LuZr4TiGe4 (#83) / SevenNet-l3i5 (machine-learned potential) / elastic constant C44 52.86 GPa / Poisson's ratio (Hill average) 0.329 / longitudinal speed of sound in a polycrystal 4.997 km/s / transverse speed of sound in a polycrystal 2.525 km/s / elastic Debye temperature 312.0 K
TaCoRu (#194) / HISS / theoretical band gap 0.00 eV
In2Cu3 (R-3m) / PET-OMat-S (machine-learned potential) / shear modulus (Hill average) 22.41 GPa / Young's modulus (Hill average) 61.02 GPa / elastic constant C11 105.5 GPa / elastic constant C12 70.20 GPa / elastic constant C13 51.72 GPa / elastic constant C33 104.6 GPa
Lu2CuO4 (I4/mmm) / MACE-MPA-0 (machine-learned potential) / volume 11.9 Å³/atom
Ru2PtPdNi4 (#25), +2% biaxial strain in the (010) plane, other dimensions held / PBEsol / density of states within about 0.2 eV of the Fermi level 1.829 states/eV per atom / energy relative to the unstrained cell 15.88 meV/atom / mean in-plane stress, positive in tension 9.952 GPa
Hf3Ga2 (P4/mbm), +2% biaxial strain in the (001) plane / PBEsol (remark: doubtful) / energy relative to the unstrained cell 2.970 meV/atom
Au2CuAgIn4Te8 (Amm2), +2% biaxial strain in the (001) plane / r2SCAN / lattice constant a 9.205 Å / lattice constant b 9.221 Å / lattice constant c 12.47 Å / density 6.415 g/cm³ / mean distance to the nearest neighbour 2.729 Å / shortest distance from Ag to its first shell of neighbours 2.766 Å
BiF3 (P63/mmc), at 10 GPa / HSE06+BSE / binding energy of the lowest direct exciton 0.787 eV / energy of the lowest bright exciton 6.279 eV / onset of strong absorption (10 per μm) 6.053 eV / reflectance at 589 nm 12.31 % / refractive index at 589 nm 2.081 [experimental value: BiF3 (phase not stated) at ambient pressure: refractive index = 1.74 (at 589 nm)]
Ta2MnRu3 (P4/mmm) / PBEsol / magnetic moment 0.73 μB/atom
U2BiN2 (#139) / LDA / magnetic moment 0.60 μB/atom
ScP (#187) / WC / density of states within about 0.2 eV of the Fermi level 0.149 states/eV per atom
WMo2O8 (#164), +1% biaxial strain in the (001) plane / r2SCAN-L / theoretical band gap 0.00 eV
HfFe2In (P4/mmm) / PBEsol / volume 14.6 Å³/atom
ZrSi2 (#180) / MS-B86bl / density of states within about 0.2 eV of the Fermi level 0.412 states/eV per atom
AgPAsN (#5), C2 order with 50% unlike pairs / LDA (remark: doubtful: it includes the strain energy of another functional's geometry) / formation energy 0.07 eV/atom
Cs2PdTeO6 (#164) / PBEsol+DMFT / largest lasting moment of a d shell in the paramagnet 0.000 μB / largest instantaneous moment of a d shell 1.110 μB
Hf6C (#162) / r2SCAN+SOC / density of states within about 0.2 eV of the Fermi level 0.578 states/eV per atom
YPd5Al4 (#123), -0.75% uniaxial strain along [100] / PBEsol / volume 15.2 Å³/atom
Zr2IrNiGe4 (#6) / r2SCAN / volume 17.3 Å³/atom
COS (#160) / DD-r2SCANH / theoretical smallest direct gap 8.812 eV
BaAlInPo4 (#89) / PBEsol / volume 37.4 Å³/atom
Pb4CdSeTe4 (I4/mmm) / PBEsol / electron effective mass 0.19 m_e
K4CdCl6 (#167), -1.5% biaxial strain in the (0001) plane / HSE06 / lattice constant a 12.06 Å / lattice constant c 15.18 Å / density 2.510 g/cm³ / mean distance to the nearest neighbour 2.847 Å / shortest distance from Cd to its first shell of neighbours 2.650 Å / longest distance from Cd to its first shell of neighbours 2.650 Å [experimental value: unstrained K4CdCl6 (K4CdCl6 type, R-3c): a = 12.105, c = 14.909 Å; unstrained K4CdCl6 (R-3c): density = 2.655 g/cm³ (single crystal, 293 K, flotation)]
Mn3Ag5 (#10) / PBEsol / magnetic moment 0.00 μB/atom
rock-salt SnS (Fm-3m), at 1.5 GPa / HSE06 / volume 23.7 Å³/atom [experimental value: SnS (Fm-3m) at ambient pressure: volume = 24.39 Å³/atom (diffraction)]
FrRbNaSb (#164) / vdW-DF-cx / volume 43.6 Å³/atom
Cr4Al3 (#139) / TASK (remark: doubtful) / density of states within about 0.2 eV of the Fermi level 0.397 states/eV per atom / spin polarisation near the Fermi level 24.86 % / largest spin moment on one atom 3.143 μB
Ti8Ge (#139) / PBEsol / density of states within about 0.2 eV of the Fermi level 1.190 states/eV per atom
Ba2CuAgSb2 (#187), +2% uniaxial strain along [11-20] / PET-MAD-S 1.6 (machine-learned potential) / energy relative to the unstrained cell 2.982 meV/atom / uniaxial stress, positive in tension 1.494 GPa
ordered Cd0.5Hg0.5S0.25Se0.75 (#156) / r2SCAN (remark: without LO-TO splitting) / highest zone-center phonon 254 cm-1
Ru5Pt2Ni (#166) / PBEsol / formation energy 0.44 eV/atom
ordered Mg2Hf0.5Ti0.5O4 (#2) / MACE-MPA-0 (machine-learned potential) (remark: without LO-TO splitting) / highest zone-center phonon 703 cm-1